Computed values

We ran r2SCAN on PdNi3Al4 in P4/mmm and found that its E_f is -0.74 eV per atom. We ran PBEsol on CoCu5 in P4/mmm and found that its average volume per atom is 11.1 Å3/atom. When δ-TiN (+0.75% isotropic strain within the (110) plane) is calculated with PBE (remark: without LO-TO splitting), the highest phonon wavenumber at q = 0 (without LO–TO splitting) is 501 cm^-1. When orthorhombic Al3AsSb2 in Imm2 (+0.8% isotropic strain within the (001) plane) is calculated with LDA, the strain-induced change in total energy is 0.893 meV/atom and the average in-plane stress (tensile positive) is 0.702 GPa. We ran PBE on TaNbV2O10 in Pm and found that its distance from vanadium to the closest atom in its first coordination shell is 1.640 Å and its first-shell V bond distance (max.) is 1.990 Å. We ran SevenNet-l3i5 (machine-learned potential) on tetragonal RbKNb2O6 in P4/mmm (+1.6% strain applied along the [001] axis) and found that its strain-induced change in total energy is 3.560 meV/atom and its σ (uniaxial, tension positive) is 5.148 GPa. Experimentally, Y2Si2O7 (γ, P21/c) has a bulk modulus of 112 GPa (ceramic). We ran PBE on beta-Y2Si2O7 in C2/m and found that its bulk elastic modulus is 138 GPa. We ran LDA on tetragonal In2O3 in P-4m2 (remark: doubtful: it includes the strain energy of another functional's geometry) and found that its ΔE (vs. Ia-3 phase) is 363.5 meV/atom. When trigonal AsBNP in P3m1 is calculated with PET-OMat-S (machine-learned potential) (remark: doubtful: the cell is unstable against strain in DFT), the c11 is 120.5 GPa, the c12 is 24.36 GPa, the c13 is 30.84 GPa, the c33 is 61.43 GPa and the c44 is -11.79 GPa. As measured, InSb (zincblende, F-43m) has a bulk modulus of 48.3 GPa. When wurtzite InSb (initial structure: wurtzite) is calculated with r2SCAN+SOC, the bulk elastic modulus is 43 GPa. When InAl in R-3m (at 2 GPa) is calculated with PBEsol, the average volume per atom is 20.4 Å3/atom. When cubic RbPbI3 in Pm-3m is calculated with PBE, the volumetric mass density is 4.290 g/cm^3, the mean nearest-neighbour distance is 3.459 Å, the a-axis lattice constant is 6.388 Å and the average nearest-neighbor distance at the 12-coordinate Rb site is 4.517 Å. We ran PBEsol on monoclinic Mg3Zn2S3Se2 in Cm and found that its E_f is -1.08 eV per atom. We ran PBE on orthorhombic HfZrO4 in Pmmn (-1.6% strain applied along the [100] axis) and found that its calculated E_gap is 4.19 eV. We ran vdW-DF-cx on tetragonal Ba2TiNbO6 in P4/mmm and found that its average volume per atom is 13.2 Å3/atom. When rhombohedral BaTiO3 in R3m (-3% strain applied along the [0001] axis) is calculated with PBEsol, the strain-induced change in total energy is 9.546 meV/atom and the σ (uniaxial, tension positive) is -8.110 GPa. When tetragonal CsRbBa2Cl6 in P4/mmm is calculated with PBE, the calculated E_g^dir is 4.573 eV. When BiAlO3 in Pmm2 is calculated with PBE, the calculated E_gap is 0.00 eV. When monoclinic Co3PdTe4 in P2/m (-3.6% biaxial (100) strain at constant perpendicular cell length) is calculated with PBE (remark: doubtful), the D(E) averaged from about 0.2 eV below to about 0.2 eV above E_F is 0.860 states/eV per atom, the strain-induced change in total energy is 42.76 meV/atom and the average in-plane stress (tensile positive) is -10.96 GPa. We ran PBEsol on orthorhombic GaAl2P2Sb in Imm2 (remark: doubtful) and found that its static relative permittivity is 13.2. When cubic KBH4 in F-43m (+2% uniaxial strain along [110], other dimensions held) is calculated with WC (remark: doubtful), the average electron effective mass is 0.66 m_0. When In4TeSeS2 in P3m1 is calculated with LDA, the E_f is -0.47 eV per atom. We ran PBE on orthorhombic WVN2 in Pmma and found that its D(E) averaged from about 0.2 eV below to about 0.2 eV above E_F is 0.502 states/eV per atom. We ran PBE on monoclinic Hf2Mo5N7 in C2/m (remark: doubtful) and found that its E_f is -0.52 eV per atom. We ran PBEsol on orthorhombic MgSc2HfO6 in Imm2 and found that its average volume per atom is 11.8 Å3/atom. We ran SevenNet-0 (machine-learned potential) on AlGa2P3 in I-4m2 and found that its E_f is -0.50 eV per atom. We ran PET-OMat-S (machine-learned potential) on orthorhombic Ru3Ir in Pmm2 and found that its E_f is -0.04 eV per atom. We ran PBE on rhombohedral Mg4ZnO5 in R-3m (+3% isotropic strain within the (10-10) plane) and found that its m_h* (harmonic average over directions) is 1.218 m_0, its strain-induced change in total energy is 16.52 meV/atom and its average in-plane stress (tensile positive) is 8.450 GPa. When a sheet of CdI2 is calculated with HSE06, the calculated E_gap is 3.49 eV. When CuAlO2 in P4/mmm is calculated with PBE+D3(BJ), the E_f is -1.33 eV per atom. Measurements on unstrained HfCl4 (P2/c) find a volume of 27.35 Å³/atom (diffraction). When HfCl4 in P2/c (-3% uniaxial strain along [001]) is calculated with PBE+D3(BJ), the average volume per atom is 27.0 Å3/atom. When monoclinic BiSbSeTe2 in C2/m is calculated with LDA, the average volume per atom is 30.4 Å3/atom.